[GGA-PBE] InGe (space group Pm-3m): atomic volume = 23 Å³ per atom
[GGA-PBEsol] CsLuHf2O6 (space group Amm2), at 1.5 GPa: theoretical VBM–CBM gap = 4.0 eV
[vdW-DF] CoPd (space group P4/mmm): mean density of states in a window of roughly ±0.2 eV centred on EF = 1.229 states/eV per atom, mean carrier speed at the Fermi energy = 3.280 10⁵ m/s, spin polarization near the Fermi level = -78.51 %, highest spin magnetic moment among all atomic sites = 1.847 μB; vs measured: Co0.5Pd0.5 (alloy, Fm-3m): ordered moment = 1.97 μB (for Co, magnetic diffuse neutron scattering)
[PBE+D3(BJ)] ordered Sn0.5Si0.5O2 (space group #22), under biaxial strain of -1% in the (001) plane: atomic volume = 17 Å³ per atom
[MACE-MPA-0 (machine-learned potential)] zinc-blende aluminum antimonide: VRH shear modulus G = 25.01 GPa, VRH Young's modulus = 64.93 GPa, elastic stiffness constant C11 = 76.27 GPa, elastic stiffness constant C12 = 42.35 GPa, elastic stiffness constant C44 = 32.45 GPa, VRH Poisson's ratio = 0.298; vs measured: shear modulus = 31.1 GPa (zincblende, isotropic polycrystal average), Young's modulus = 83 GPa (polycrystal, 298 K), C11 = 89.4 GPa (300 K), C12 = 44.27 GPa (single crystal, 300 K), C44 = 41.55 GPa (sphalerite, 300 K, ultrasonic wave propagation), Poisson's ratio = 0.268 (isotropic average of measured elastic constants)
[GGA-PBE] GeSi5 (space group P3m1): lattice constant a = 3.898 angstrom, lattice parameter c = 19.06 angstrom, density = 2.821 g/cm^3, average nearest-neighbor distance ⟨dNN⟩ = 2.373 angstrom, minimum first-shell distance around Ge = 2.399 angstrom, d_max from Ge to its first coordination shell = 2.423 angstrom
[SevenNet-l3i5 (machine-learned potential)] antifluorite lithium selenide, under biaxial strain of +1.5% in the (110) plane: E_strain = 1.851 meV atom⁻¹, ⟨σ∥⟩ (tension positive) = 1.043 GPa
[revPBE] La438 (space group #139): spin polarization near the Fermi level = -44.53 %, highest spin magnetic moment among all atomic sites = 0.554 μB
[HSE06@PBE] ordered GeS0.5Se0.5 (space group #6), under biaxial strain of +3% in the (001) plane: theoretical lowest direct bandgap = 1.746 eV; vs measured: unstrained GeS0.5Se0.5 (alloy, Pnma): smallest direct gap = 1.38 eV (polarised absorption and photoreflectance)
[DFT-LDA] BeZnS2 (space group R3m), +1% biaxial strain in the (0001) plane: me* = 0.40 mₑ
[GGA-PBEsol] LuNbS6, two-dimensional crystal, in-plane uniaxial ε = +3%, ⊥ shortest lattice translation, other dimensions kept constant: E_strain = 4.931 meV atom⁻¹, uniaxial stress (tension positive) = 2.450 N/m
[GGA-PBEsol] Mn3FeNi4 (space group P4/mmm): atomic volume = 12 Å³ per atom
[GGA-PBEsol] willemite-II silicon nitride: atomic volume = 10 Å³ per atom; vs measured: Si3N4 (P63/m): volume = 10.40 Å³/atom (295 K, diffraction)
[PET-OMAD-S (machine-learned potential)] SnNb2CGe2 (space group #119): lowest ω_opt(Γ) (< 0 if imaginary) = 49.45 cm⁻¹
[MACE-MPA-0 (machine-learned potential)] Co4HfZrSi4 (space group #65), under uniaxial strain of +1.5% in the [010] direction: E_strain = 1.654 meV atom⁻¹, applied uniaxial stress (σ > 0 for tension) = 2.621 GPa
[r²SCAN] skutterudite iridium triantimonide, under uniaxial strain of -1.6% in the [111] direction: E_strain = 3.121 meV atom⁻¹, applied uniaxial stress (σ > 0 for tension) = -2.449 GPa
[GGA-PBE] SiO2 (space group C2/c): atomic volume = 16 Å³ per atom; vs measured: volume = 17.22 Å³/atom (diffraction)
[LAK] Ru4Pt (space group #164), under biaxial strain of -1% in the (0001) plane: theoretical VBM–CBM gap = 0.0 eV
[HSE06@PBE] InSb3Se6, sheet (remark: doubtful): ionization potential = 5.4 eV
[GFN1-xTB (tight binding)] germanium (space group #96), under uniaxial strain of -0.75% in the [110] direction: atomic volume = 22 Å³ per atom; vs measured: unstrained Ge (P43212): volume = 20.45 Å³/atom (diffraction)
[GGA-PBEsol] ordered Ta0.5Nb0.5C (space group #166): mean density of states in a window of roughly ±0.2 eV centred on EF = 0.341 states/eV per atom, mean carrier speed at the Fermi energy = 7.476 10⁵ m/s, unscreened plasma energy averaged over polarisation directions = 7.297 eV, basal-plane Drude plasma energy ħω_p = 7.486 eV, Drude plasma energy ħω_p along the c axis = 6.902 eV, orientation-averaged ρλ product = 7.749 10⁻¹⁶ Ω m²
[GGA-PBE] KCa4AsO3 (space group #187): theoretical lowest direct bandgap = 1.605 eV
[GGA-PBEsol] RbMoIn2F6 (space group Fm-3m) (remark: doubtful: it includes the strain energy of another functional's geometry): formation energy from the elements = -2.1 eV per atom
[r²SCAN] Si11C (space group #6), under biaxial strain of -1% in the (001) plane: d_max from Si to its first coordination shell = 2.424 angstrom, εzz (z normal to the (001) plane) = 0.404 %